Simulation summary

silica in Fd-3m, cubic, +3.6% strain applied along the [001] axis | HSE06@PBE | calculated minimum direct band gap 7.135 eV [experiment: unstrained SiO2 (P42/mnm): optical gap = 8.75 eV (single crystal, 290 K, optical absorption threshold)]
Sr2OI2 in Cmmm, orthorhombic | GGA-PBE | ρ 4.649 g/cc | average distance from each atom to its closest neighbor 2.913 Å | unit-cell parameter a 6.166 Å | lattice constant b 13.80 Å | c-axis length 3.737 Å | average nearest-neighbor distance at the 2-coordinate Sr site 2.492 Å
In4AuNi7 in P-6m2, hexagonal, at 8 GPa | SevenNet-l3i5 (machine-learned potential) | V/N 14.1 Å3/atom
MoO3 in Ama2 | PBE+D3(BJ) (remark: without LO-TO splitting) | top zone-centre optical mode 966 cm^-1 [experiment: MoO3 (orthorhombic alpha, Pnma): highest zone-centre phonon = 994 cm⁻¹ (powder, micro-Raman)]
ordered Sn0.5Si0.5O2 in Cmmm, orthorhombic, at 4 GPa | GGA-PBE | V/N 10.0 Å3/atom
GaV2O4 in Fd-3m, cubic, (110) biaxial strain, ε = +1% | DFT-LDA | V/N 9.7 Å3/atom
PdCo2Fe in Pmmm, orthorhombic | GGA-PBEsol | ρ 9.833 g/cc | average distance from each atom to its closest neighbor 2.454 Å | unit-cell parameter a 2.603 Å | lattice constant b 3.476 Å | c-axis length 5.230 Å | average nearest-neighbor distance at the 12-coordinate Pd site 2.602 Å
Al3Ni2Co in C2/m, monoclinic | GGA-PBEsol | ρ 6.142 g/cc | average distance from each atom to its closest neighbor 2.452 Å
Li2Sn2C3 in R3m, +0.8% biaxial strain in the (0001) plane | PET-OMAD-S (machine-learned potential) | V/N 14.0 Å3/atom
CoCl2, sheet | rVV10 | largest atomic spin magnetic moment 2.522 μB
ordered Zr0.25Ti0.75O2 in Cm, monoclinic, +2% strain applied along the [100] axis | GGA-PBEsol | distance from oxygen to the furthest atom in its first coordination sphere 2.181 Å | mean transverse normal strain -0.695 %
MgCdZn4O6 in P2/m | GGA-PBEsol (remark: doubtful) | relative permittivity εr (electronic contribution, averaged over directions) 5.254 | n_avg (long-wavelength limit, mean over directions) 2.292
ordered AlSe0.5S0.5 in P-6m2, hexagonal | DFT-LDA | relative permittivity εr (electronic contribution, averaged over directions) 6.560 | n_avg (long-wavelength limit, mean over directions) 2.561 | double refraction (ne − no) -0.318
Pb2ZrTiO6 in P4/mmm, on the lattice of Ca2ZrTiO6 | AM05 | calculated bandgap energy 1.65 eV
BaB2C6 in Amm2, orthorhombic | GGA-PBE | ρ 3.124 g/cc | average distance from each atom to its closest neighbor 1.633 Å | unit-cell parameter a 5.236 Å | lattice constant b 5.188 Å | c-axis length 9.041 Å | average nearest-neighbor distance at the 12-coordinate Ba site 3.035 Å
Mg2AuNi in P4/mmm, tetragonal, (110)-plane biaxial strain: +1%, cell clamped out of plane | GGA-PBE | mean density of states in a window of roughly ±0.2 eV centred on EF 0.469 states/eV per atom | avg. Fermi velocity vF 6.651 10⁵ m/s | strain energy per atom 1.816 meV per atom | mean in-plane stress (negative in compression) 1.685 GPa